Simulation summary

Se (P3121)
functional: PBE+D3(BJ)
min. optical phonon freq. at Γ (imag. as negative): 126.8 1/cm

germanium dioxide (C2221)
functional: DFT (PBE)
min. optical phonon freq. at Γ (imag. as negative): -79.05 1/cm

Ga2Al2GeO8 (C2/m)
functional: MACE-MPA-0+D3(BJ) (machine-learned potential)
min. optical phonon freq. at Γ (imag. as negative): 111.4 1/cm

zircon thorium germanate, -1% axial strain in the [100] direction
functional: r2SCAN meta-GGA
min. optical phonon freq. at Γ (imag. as negative): 101.0 1/cm
mean electronic dielectric constant ε_∞: 3.729
static refractive index n(0) averaged over directions: 1.931
measured: unstrained ThGeO4 (I41/amd): refractive index = 1.954 (at 589 nm, along c, polarizing microscope)

Ta2Rh (I4/mcm)
functional: PET-OMAD-S (machine-learned potential)
min. optical phonon freq. at Γ (imag. as negative): 83.23 1/cm

CdSnO2 (P4mm), lattice fixed to that of PbSnO2
functional: rev-vdW-DF2
min. optical phonon freq. at Γ (imag. as negative): 112.5 1/cm

InBSb2 (R3m)
functional: PET-MAD-S 1.6 (machine-learned potential)
min. optical phonon freq. at Γ (imag. as negative): 50.66 1/cm

Ta2MoGa (Fm-3m)
functional: PET-OMat-S (machine-learned potential)
min. optical phonon freq. at Γ (imag. as negative): 92.86 1/cm